{"formula": "SnSi5Ge6", "sg": "Cm", "case": "neutral Si vacancy (site 4 of 5), 36-atom cell, from the pure elements", "xc": "WC", "remark": "doubtful: it includes the strain energy of another functional's geometry", "E_form [eV]": 2.37}
{"formula": "HfTiSe₄", "sg": "C2/m", "case": "2D sheet, 1 layer", "xc": "PBE+D3(BJ)", "work function φ [eV]": 5.21}
{"formula": "In₂S₃(101̄1) surface", "sg": "R3̄c", "case": "8.2 Å film", "xc": "WC", "remark": "doubtful: it includes the strain energy of another functional's geometry", "surface formation energy [J/m^2]": 0.16}
{"formula": "CuAlNCl", "sg": "P3m1", "case": "Zn(Al), 11.1% Zn", "xc": "PBE", "total spin magnetic moment of the cell [μB]": 0.999, "highest spin magnetic moment among all atomic sites [μB]": 0.104}
{"formula": "Sn₂SSe", "sg": "R3̄m", "xc": "HSE06", "remark": "doubtful: the step to a band edge, which was taken from another method's bands, may not hold here", "computed E_g^dir [eV]": 0.371}
{"formula": "1T-SnS₂", "case": "2D sheet, 4 layers", "measured": "SnS2 (P-3m1): electron affinity 4.24 eV", "xc": "LDA", "conduction band minimum below the vacuum level [eV]": 5.56}
{"formula": "Zn₂SeTe", "sg": "P3m1", "xc": "Stillinger-Weber (force field)", "mean atomic volume [A^3/atom]": 25.6}
{"formula": "Mo3Sn", "case": "(0001) film, about 9 Å thick, with Cd for the outermost Sn", "xc": "LDA", "computed VBM–CBM gap [eV]": 0.00}
{"formula": "B2 NiAl(110) surface", "sg": "Pm3̄m", "case": "6.0 Å film", "xc": "PBE", "remark": "doubtful: it includes the strain energy of another functional's geometry", "surface formation energy [J/m^2]": 1.49}
{"formula": "Au₂MgZnPt₈", "sg": "Cm", "xc": "PBE", "remark": "doubtful: it includes the strain energy of another functional's geometry", "formation energy per atom [eV atom⁻¹]": -0.22}
{"formula": "HfPtS₄", "sg": "P2/m", "case": "2D sheet, 2 layers", "xc": "PBE+D3(BJ)", "remark": "doubtful: the cells may differ in a second way, such as a distortion that only some of them made, so their differences needn't come from the stated change", "E_vac − E_VBM [eV]": 6.10}
{"formula": "FeB-type MnB(001) surface", "sg": "Pnma", "case": "4.1 Å film", "xc": "r2SCAN", "remark": "doubtful", "work function φ [eV]": 4.64}
{"formula": "InGaSe₂", "sg": "P3̄m1", "case": "2D sheet, 2 layers", "xc": "PET-OMat-S+D3(BJ) (machine-learned potential)", "cleavage energy [J/m^2]": 0.33}
{"formula": "orthorhombic PtSi(001) surface", "case": "6.0 Å film", "xc": "PBE", "surface formation energy [J/m^2]": 1.40}
{"formula": "wurtzite CdSe(112̄0) surface", "sg": "P6₃mc", "case": "4.3 Å film", "measured": "CdSe (P63mc): electron affinity 4.95 eV (approximate value)", "xc": "PBEsol", "conduction band minimum below the vacuum level [eV]": 3.74}
{"formula": "NaCrSe2", "sg": "R-3m", "measured": "ordered moment 2.3 μB (for Cr, neutron diffraction)", "xc": "B3LYP", "computed widest gap in the density of states around E_F [eV]": 1.986, "computed gap between the highest occupied and lowest unoccupied levels [eV]": 1.986, "highest spin magnetic moment among all atomic sites [μB]": 2.939}
{"formula": "W₂MoN₃(112̄0) surface", "sg": "P6̄m2", "case": "7.1 Å film", "xc": "r2SCAN", "DOS within ~0.2 eV of E_F [states/eV per atom]": 0.490}
{"formula": "RuPdGe₂", "sg": "P2₁", "xc": "PBE", "a-axis lattice constant [Å]": 4.885, "b-axis lattice constant [Å]": 4.941, "unit-cell edge length c [Å]": 5.001, "theoretical density [g/cm^3]": 9.709, "average nearest-neighbor distance ⟨d_NN⟩ [Å]": 2.507, "angle β between the conventional lattice vectors a and c [degrees]": 91.53}
{"formula": "LaB₅P", "sg": "P4mm", "xc": "PBE", "a-axis lattice constant [Å]": 4.203, "unit-cell edge length c [Å]": 4.819, "theoretical density [g/cm^3]": 4.368, "average nearest-neighbor distance ⟨d_NN⟩ [Å]": 1.884, "minimum atomic pair distance r_min [Å]": 1.651}
{"formula": "Ag₂Nb₂N₃F₃", "sg": "C2", "case": "Co(Ag) (next to 3 F and 2 N), 12.5% Co", "xc": "PBEsol", "a-axis lattice constant [Å]": 9.678, "b-axis lattice constant [Å]": 5.498, "unit-cell edge length c [Å]": 5.860, "avg. dopant–NN distance (5 neighbors) [Å]": 2.179, "ΔV_atom/V_atom [%]": -0.964}
{"formula": "Zn₄Se₃S", "sg": "P4̄3m", "xc": "HSEsol", "remark": "doubtful: it includes the strain energy of another functional's geometry", "enthalpy of mixing ΔH_mix from the F4̄3m end members ZnS and ZnSe [meV atom⁻¹]": 7.469}
{"formula": "LiMnAs(100) surface", "sg": "P4/nmm", "case": "7.6 Å film", "xc": "r2SCAN", "remark": "not the ground state; doubtful: it includes the strain energy of another functional's geometry", "surface formation energy [J/m^2]": 0.57}
{"formula": "L1₀-ordered AuAg(110) surface", "case": "10.3 Å film", "xc": "PBEsol", "work function φ [eV]": 4.49}
{"formula": "Zr(001) surface", "sg": "Fm3̄m", "case": "6.7 Å film", "measured": "Zr (P63/mmc): work function 4.05 eV (photoelectric measurement)", "xc": "LDA", "work function φ [eV]": 4.11}